NiAs-type MgSe (P6₃/mmc) | DFT (PBEsol) | lowest zone-center optical phonon frequency (negative if imaginary) 125.8 1/cm | relative permittivity ε_r (electronic contribution, averaged over directions) 6.710 | static refractive index n(0) averaged over directions 2.591 | refractive index difference n_e − n_o 0.000; vs expt.: MgSe (rock salt, Fm-3m): electronic permittivity 5.9, refractive index 2.44 (at 589 nm)
monoclinic NiWO₄, (001) biaxial strain, ε = -1.5% | DFT (PBE) | highest spin magnetic moment among all atomic sites 1.541 μ_B | E(ε) − E(0) 4.559 meV per atom | mean in-plane stress (negative in compression) -4.229 GPa; vs expt.: unstrained NiWO4 (P2/c): ordered moment 2.25 μB (single crystal, for Ni, single-crystal neutron diffraction)
Cd₂Sn₂S₃Se (Pm) | rev-vdW-DF2 (remark: doubtful: so small a gap may close between the k-points) | computed band-gap energy 0.08 eV
ScN (Fm-3m), on the lattice of InN | DFT-LDA | G_Hill 118.7 GPa | Young's modulus E in the Hill approximation 272.9 GPa | elastic stiffness coefficient c11 232.0 GPa | elastic stiffness coefficient c12 78.47 GPa | elastic stiffness coefficient c44 159.0 GPa | Voigt-Reuss-Hill Poisson ratio ν_VRH 0.149
NbV₃Si₃Ge (Pm) | DFT (PBE) | N(E) within ~0.2 eV of E_F 0.560 states/eV per atom
Pt₂Si₃ (P6₃/mmc), (0001) biaxial strain, ε = +1.6% | DFT (PBE) | lattice constant a 4.003 Å | cell length c 11.99 Å | mass density 9.468 g/cm³ | mean nearest-neighbour distance 2.487 Å | distance from platinum to the closest atom in its first coordination shell 2.438 Å | first-shell Pt bond distance (max.) 2.728 Å; vs expt.: Pt2Si3 (P63/mmc): a = 3.841, c = 11.924 Å (film, X-ray diffraction)
ordered Mg₀.₆Zn₀.₄O (I4/mmm) | DFT (PBEsol) | lattice constant a 2.997 Å | cell length c 21.17 Å | mass density 4.956 g/cm³ | mean nearest-neighbour distance 2.105 Å
orthorhombic tridymite (SiO₂) (C222₁) | HSE06@PBE | computed band-gap energy 7.34 eV; vs expt.: SiO2 (quartz, P3121): band gap 9.0 eV (approximate)
ordered Cd₀.₅Zn₀.₅Te (P3m1) | DFT (PBEsol) | electron effective mass m* 0.07 m0
SnO₂ (P6₃22) | DFT-LDA | electron effective mass m* 0.48 m0; vs expt.: SnO2 (P42/mnm): electron mass 0.3 m_e (density-of-states)
alpha-BeCl₂ (Ibam), (100) biaxial strain, ε = +2% | DFT-LDA | lowest zone-center optical phonon frequency (negative if imaginary) 87.12 1/cm
chalcopyrite MgSiN2 (I-42d), +2% uniaxial strain along [110] | PET-OMAD-S+D3(BJ) (machine-learned potential) | lowest zone-center optical phonon frequency (negative if imaginary) 279.6 1/cm
Sr₂CoMnO₅ (P4/mmm), uniaxial [001] strain of +2.4% | BLYP | magnetic moment per atom 0.61 μB per atom
GaAlNAs (P3m1), (0001) biaxial strain, ε = -1.6% | DFT (PBEsol) | atomic volume 16.1 Å³ per atom
LuInGa₂O₆ (P-3m1) | r2SCAN meta-GGA | B_0 194 GPa
Li₇TaO₆ (R3), (0001) biaxial strain, ε_∥ = +1.5%, ε_⊥ = 0 | DFT (PBEsol) (remark: doubtful: the differences between the cells may be largely numerical noise or rounding) | hole effective mass (harmonic mean over directions) 1.166 m0
Sr2PbTiO6 (P4/mmm) | DFT (PBE) | B_0 133 GPa
In2CTe (R3m), -2% biaxial strain in the (0001) plane | MACE-MPA-0 (machine-learned potential) | atomic volume 24.4 Å³ per atom
Ba3SnHf2O9 (P4/mmm) | DFT (PBEsol) | ΔH_f -3.06 eV atom⁻¹
ordered Ge₀.₇₅Si₀.₂₅ (P-3m1) | GFN1-xTB (tight binding) | lowest zone-center optical phonon frequency (negative if imaginary) 42.84 1/cm
AuCuSn8 (C222), +1.6% uniaxial strain along [010] | DFT (PBE) | E(ε) − E(0) 0.373 meV per atom | σ (uniaxial, tension positive) 0.215 GPa
ordered Si₀.₂₅Ge₀.₇₅O₂ (Immm), (001) biaxial strain, ε = +3% | PBE+D3(BJ) | atomic volume 9.8 Å³ per atom
TiSi₂GeO₈ (P-1), at a pressure of 16 GPa | GLLB-SC (remark: doubtful) | electron effective mass m* 2.21 m0
ordered W₀.₅Mo₀.₅O₃ (Pmc2₁), (001) biaxial strain, ε = +1% | rev-vdW-DF2 | hole effective mass (harmonic mean over directions) 1.799 m0 | E(ε) − E(0) 2.181 meV per atom | mean in-plane stress (negative in compression) 2.825 GPa
zinc-blende CdSe (F-43m) | DFT (PBE) | computed band-gap energy 0.62 eV; vs expt.: band gap 1.7 eV (sphalerite, 300 K, direct)
ordered Hf₀.₅Ti₀.₅Si₂ (Amm2), (001) biaxial strain, ε = +1.5% | PW91 | atomic volume 15.8 Å³ per atom
Mg2VO4 (Fd-3m), +3.6% shear strain between [001] and [110] | DFT-LDA (remark: doubtful) | N(E) within ~0.4 eV of E_F 0.377 states/eV per atom | spin polarization near E_F 97.08 %
TaCoCu (Cmcm), +4.5% shear strain between [001] and [010] | PET-OMat-S (machine-learned potential) | E(ε) − E(0) 5.876 meV per atom | shear component of the stress tensor 3.159 GPa
BaPbSn2O6 (P4/mmm) | MACE-MPA-0 (machine-learned potential) | atomic volume 14.3 Å³ per atom
Cd₄Zn₂S₃Se₃ (P3m1) | DFT (PBEsol) (remark: doubtful) | relative permittivity ε_r (electronic contribution, averaged over directions) 7.284 | static refractive index n(0) averaged over directions 2.699
GeBi₄Te₇ (P-3m1), (0001) biaxial strain, ε = +0.5% | rev-vdW-DF2 | atomic volume 33.4 Å³ per atom
In₂AlN₃ (Cm) | HSE06@PBE | computed band-gap energy 1.57 eV